First-principles data

When ordered Sc0.25Ga0.25Al0.5N [Pmm2] is calculated with vdW-DF2, the Hill shear modulus is 83.21 GPa, the VRH-averaged elastic modulus E is 212.0 GPa, the Poisson's ratio from the Hill-averaged bulk and shear moduli is 0.274, the longitudinal wave velocity of the polycrystalline aggregate is 8.408 km s⁻¹ and the speed of sound (shear waves, polycrystal) is 4.693 km s⁻¹.
We ran GFN1-xTB (tight binding) on CV2 [P-3m1] (uniaxial strain ∥ [11-20]: -1.2%) and found that its volume per atom is 10.7 Å^3/atom. Measurements on unstrained CV2 (Pbcn) find a volume of 10.99 Å³/atom (diffraction).
We ran HISS+SOC on NiAs-type BaO [P63/mmc] (relaxed from P63/mmc) and found that its calculated direct gap Eg,dir is 4.430 eV. When BaO (NaCl type, Fm-3m) is measured, the smallest direct gap is 3.98 eV (single crystal, 2 K, direct gap at X point).
When Y5GaN6 [P2/m] (on the lattice of Sc5GaN6) is calculated with HSE12, the calculated band-gap energy is 1.16 eV.
We ran DFT-PBEsol on PtAgKF6 [P312] and found that its volume per atom is 17.8 Å^3/atom.
We ran DFT-HSE06 on 2H-AlAuO2 and found that its calculated band-gap energy is 1.85 eV.
We ran HISS on Pd4VW [P4/mmm] and found that its DOS within ~0.2 eV of EF is 0.632 states/eV per atom.
We ran DFT-r2SCAN on MgAs2 [I4122] and found that its unit-cell parameter a is 7.937 angstrom, its cell length c is 4.597 angstrom, its ρ is 3.994 g/cm3 and its average nearest-neighbor distance ⟨dNN⟩ is 2.529 angstrom.
We ran DFT-PBEsol on Nb2Si [I4/mcm] (in the Mo2Si lattice) and found that its DOS within ~0.2 eV of EF is 0.678 states/eV per atom, its ħω_p (directional average) is 4.146 eV, its Drude ħω_p (ab-plane component) is 3.627 eV, its Drude ħω_p (c-axis component) is 5.025 eV, its mean ρ0 × λ over crystal directions is 12.72 10⁻¹⁶ Ω m² and its resistivity–mean free path product in the basal plane is 14.90 10⁻¹⁶ Ω m².
We ran DFT-r2SCAN on Be5MgS2Te4 [P3m1] (uniaxial strain ∥ [0001]: +1.5%) (remark: without LO-TO splitting) and found that its top zone-centre optical mode is 596 cm⁻¹.
When NiAs-type ScTe is calculated with DFT-r2SCAN, the volume per atom is 25.7 Å^3/atom.
When Al2GaN3 [Immm] (uniaxial strain ∥ [010]: -0.8%) is calculated with DFT-r2SCAN (remark: without LO-TO splitting), the top zone-centre optical mode is 676 cm⁻¹.
We ran DFT-r2SCAN on Ag8ScHf [P4/m] and found that its volume per atom is 17.7 Å^3/atom.
We ran PET-OMat-S (machine-learned potential) on ZnRuHf2 [P4/mmm] and found that its lowest zone-center optical phonon frequency (negative if imaginary) is 87.06 cm⁻¹.
We ran PET-OMAD-S (machine-learned potential) on AlSc2LuN4 [R3m] and found that its lowest zone-center optical phonon frequency (negative if imaginary) is 100.4 cm⁻¹, its mean phonon thermal conductivity κph at a temperature of 300 K is 8.727 W m-1 K-1, its κL (⊥ c, 300 K) is 10.78 W m-1 K-1, its lattice thermal conductivity parallel to c (300 K) is 4.617 W m-1 K-1 and its average lattice thermal conductivity of the isotopically pure crystal at room temperature is 8.729 W m-1 K-1.
We ran DFT-HSE06 on HfGe2SiO8 [I-4m2] and found that its calculated band-gap energy is 3.57 eV.
When ZnCuSr2O4 [P4/mmm] (in the Ba2CuZnO4 lattice) is calculated with DFT-r2SCAN, the lowest zone-center optical phonon frequency (negative if imaginary) is -50.57 cm⁻¹.
We ran DFT-HSE06 on Pd4PtNiMg6 [I4/mmm] (uniaxial strain ∥ [001]: -1.6%) and found that its DOS within ~0.4 eV of EF is 0.253 states/eV per atom, its ΔE vs. the undeformed cell is 1.040 meV atom⁻¹ and its uniaxial stress (+ tensile, − compressive) is -1.167 GPa.
We ran DFT-PBEsol on Ga3Al5 [Cmmm] and found that its lowest zone-center optical phonon frequency (negative if imaginary) is 72.27 cm⁻¹, its λe-ph is 0.690 and its electronic mean free path ℓ at room temperature is 10.72 nm.
We ran PET-OMat-S (machine-learned potential) on BeCaGe [F-43m] (remark: without LO-TO splitting) and found that its top zone-centre optical mode is 288 cm⁻¹.
When Sn2ReTiS8 [C2/m] (in the ZrReSn2S8 lattice) is calculated with DFT-r2SCAN, the DOS within ~0.4 eV of EF is 0.468 states/eV per atom.
When Ba2OTe [P4/nmm] is calculated with DFT-PBEsol, the volume per atom is 31.2 Å^3/atom. In the lab, it shows a volume of 31.49 Å³/atom (200 K, diffraction).
When InAuY2 [P4/mmm] is calculated with DFT-r2SCAN, the formation energy from the elements is -0.79 eV/atom.
We ran DFT-r2SCAN on Au2GeSe3 [Cc] (remark: without LO-TO splitting) and found that its top zone-centre optical mode is 292 cm⁻¹.
When PtTi3 [Pm-3n] (-1% (111) biaxial strain) is calculated with PET-OMAD-S (machine-learned potential), the ΔE vs. the undeformed cell is 2.729 meV atom⁻¹ and the average in-plane normal stress (+ tensile, − compressive) is -2.864 GPa.
We ran EAM (force field) on Cu5AgPt2 [P4/mmm] and found that its lowest zone-center optical phonon frequency (negative if imaginary) is 81.58 cm⁻¹.
When ordered Rb0.5Na0.25Li0.25Br [P4mm] is calculated with DFT (LDA), the electron effective mass m* is 0.35 m_0.
We ran DFT-PBEsol on InGa5P3Sb3 [P3m1] (-3% biaxial strain in the (11-20) plane, other dimensions held) and found that its ΔE vs. the undeformed cell is 20.41 meV atom⁻¹ and its average in-plane normal stress (+ tensile, − compressive) is -4.667 GPa.
When TaNa3Se3S [Cm] is calculated with SevenNet-0 (machine-learned potential), the Hill shear modulus is 5.21 GPa, the VRH-averaged elastic modulus E is 14.26 GPa, the maximum zone-centre vibrational frequency of the computational cell is 431.3 cm⁻¹, the energy relative to the composition-weighted average of Na3TaS4 and Na3TaSe4 in their I-42m forms is -3.223 meV atom⁻¹, the Poisson's ratio from the Hill-averaged bulk and shear moduli is 0.368 and the longitudinal wave velocity of the polycrystalline aggregate is 2.707 km s⁻¹.
We ran MACE-MPA-0 (machine-learned potential) on Ag2Au4YLa5 [I4mm] and found that its formation energy from the elements is -0.63 eV/atom.
We ran DFT-PBEsol on MnGaGe [P4/nmm] (-2.4% uniaxial strain along [100], other dimensions held) and found that its net magnetization is 0.57 Bohr magnetons per atom. In the lab, unstrained MnGaGe (P4/nmm) shows a saturation moment per atom of 0.5533 μB (4.2 K, saturation magnetization).
We ran DFT-PBEsol on ZnAu4Al3 [P4/mmm] and found that its formation energy from the elements is -0.29 eV/atom.